Calculated properties

Formula & Space group & Case & Theory & Remark & Result & observed \\
\hline
Sn3P4 & P63/m & - & DFT-LDA & - & bulk modulus B 44 GPa & - \\
Sn$_{2}$Al$_{2}$Ni$_{7}$ & P-6m2, no. 187 & - & vdW-DF & doubtful: it includes the strain energy of another functional's geometry & heat of formation -0.18 eV/atom & - \\
ordered Sn$_{0.25}$Si$_{0.75}$O$_{2}$ & Cmmm, no. 65 & +2% equibiaxial strain in (001) & GGA-PBE & - & distance from O to its farthest first-shell neighbor 2.219 Å; out-of-plane strain ε$_{⊥}$ for the (001) orientation -1.048 % & - \\
NiGe & Pm-3m & - & r2SCAN meta-GGA & without LO-TO splitting & highest-frequency Γ mode without LO–TO splitting 140 cm^-1 & - \\
Ta$_{2}$LuYO$_{8}$ & C2, no. 5 & +3% strain along the [010] axis, no transverse cell relaxation & GGA-PBEsol & - & electron effective mass 1.39 m_e & - \\
niobium mononitride & Fm-3m, no. 225 & - & GGA-PBEsol & - & density of states within about 0.2 eV of the Fermi energy 0.479 states/eV per atom; mean Fermi velocity ⟨v$_{F}$⟩ 8.446 10⁵ m/s; Hill-averaged shear modulus G$_{H}$ 136.9 GPa; Hill Young's modulus E$_{H}$ 361.6 GPa; elastic stiffness coefficient c$_{11}$ 714.9 GPa; elastic stiffness coefficient c$_{12}$ 146.4 GPa & shear modulus = 165 GPa (Voigt average of elastic constants measured by neutron scattering), Young's modulus = 400 GPa (sound velocity), C11 = 608 GPa (295 K, neutron scattering), C12 = 134 GPa (295 K, neutron scattering) \\
CsCl-type RuAl & - & - & SCAN & - & density of states within about 0.2 eV of the Fermi energy 0.719 states/eV per atom; mean Fermi velocity ⟨v$_{F}$⟩ 6.099 10⁵ m/s & - \\
ScNi2F8 & I-42m & - & PBE+U & - & magnetization M 0.45 μB/atom & - \\
anatase titania & - & P = 4.5 GPa & GGA-PBE & - & lowest ω$_{opt}$(Γ) (< 0 if imaginary) 134.8 cm^-1; average high-frequency dielectric constant 6.690; mean long-wavelength refractive index 2.587; refractive index difference n$_{e}$ − n$_{o}$ -0.117 & TiO2 (anatase, I41/amd) at ambient pressure: electronic permittivity = 6.25 (at 600 nm), refractive index = 2.49, size of the birefringence = 0.073 (at 589 nm, uniaxial negative) \\
Cs2SrV4O12 & P4/mmm & -3% uniaxial strain along [001] & r2SCAN meta-GGA & - & average strain perpendicular to the loading direction 0.808 % & - \\
Hf$_{2}$PbBaO$_{6}$ & Amm2, no. 38 & - & MACE-MPA-0+D3(BJ) (machine-learned potential) & - & mean atomic volume 14.5 A^3/atom & - \\
InGaO3 & C2/m & - & GGA-PBEsol & doubtful & reciprocal of the direction-averaged inverse hole effective mass 0.628 m_e & - \\
vanadium(II) sulfide & Cmcm, no. 63 & - & GGA-PBEsol & - & density of states within about 0.4 eV of the Fermi energy 0.748 states/eV per atom & - \\
Sr3ZrTiRuO9 & P3m1 & -0.8% uniaxial strain along [0001] & GGA-PBEsol & doubtful: the average over energy may be far from the value at the Fermi level itself, and can even change the other way & density of states within about 0.4 eV of the Fermi energy 0.209 states/eV per atom; spin polarisation near the Fermi level -54.28 % & - \\
caesium niobate & P4mm, no. 99 & - & GGA-PBE & - & calculated E$_{g}$^dir 2.594 eV & - \\
GaSBr & Pmmn, no. 59 & -1.2% [010] uniaxial strain & revPBE+D3 & - & calculated E$_{g}$^dir 1.431 eV & - \\